Computed values

hybrid DFT (HSE06) predicts that cubic magnesium molybdenum oxide MgMo2O4 in Fd-3m, cubic has a formation energy of -1.98 eV/atom.

r2SCAN+rVV10, for the best-conducting or the mean polarisation gives tetragonal barium indium oxide Ba7In3O2 in I4/mmm, tetragonal (wavelength: 555, thickness: 200) (remark: above a zero of ε1 at 1.82 eV that is too damped to count) a lowest plasmon energy (best-conducting or mean polarization) of 6.49 eV.

hybrid DFT (HSE06) predicts that orthorhombic K2Pt(CN)4 in Pccn, orthorhombic has a volume per atom of 21.1 Å³/atom. In the lab, it shows a volume of 19.88 Å³/atom (diffraction).

r2SCAN+rVV10 gives tetragonal CaHg4 intermetallic in I4/m, tetragonal a volume per atom of 23.9 Å³/atom.

r2SCAN+rVV10 predicts that LaRhGa4 in Pmma has a volume per atom of 18.7 Å³/atom.

r2SCAN's bands fitted to HSE06's (with spin-orbit coupling) gives monoclinic Ge2TeS2 in Cc, monoclinic a SOC-included HSE06 gap of the input bands of 1.81 eV.

r2SCAN+rVV10, from the optical spectrum gives monoclinic Nd4AsTe3 in C2/m, monoclinic a Drude plasma frequency of 3.46 eV.

DFT (r2SCAN) gives the (011) surface of CrFe2As6 in P2/m a work function of 4.72 eV.

DFT (r2SCAN) gives the (001) surface of CoBe2 in Cmcm (no spin) a work function of 5.10 eV.

DFT (r2SCAN) gives trigonal zirconium tin oxide ZrSn2O6 in P-31m, trigonal a crystallographic density Dx of 6.41 g/cm³, an energy relative to the most stable decomposition products of 99 meV atom⁻¹ and an E_coh of 5.64 eV/atom.

r2SCAN+U predicts that double perovskite Sr2ZnTeO6 in I4/m, tetragonal has a magnetic moment per atom of 0.00 Bohr magnetons per atom.

r2SCAN+rVV10 gives tetragonal rubidium mercury tin telluride Rb2HgSnTe4 in I-42m, tetragonal a shear modulus of 12 GPa and a modulus of elasticity of 30 GPa.

r2SCAN+D4 predicts that orthorhombic TiSBr in Pmmn, orthorhombic has a compression modulus of 26 GPa.

DFT (r2SCAN) predicts that the (111) surface plane of tetragonal platinum silicide Pt4Si in P4/nmm, tetragonal has a surface energy of 1.74 J/m².

strained cells' levels (r2SCAN, without spin-orbit coupling) gives stannite CuZn2GaSe4 in I-42m, tetragonal a valence-band deformation potential of 1.6 eV.

DFT (r2SCAN) gives the (201) surface plane of monoclinic bismuth scandium sulfide Bi3ScS6 in P2_1/m, monoclinic a surface energy of 0.31 J/m².